Calculated properties

1. B4 MgS: DFT (PBE) volume per atom 23.0 A^3/atom [measured: MgS (Fm-3m): volume = 17.61 Å³/atom (diffraction)]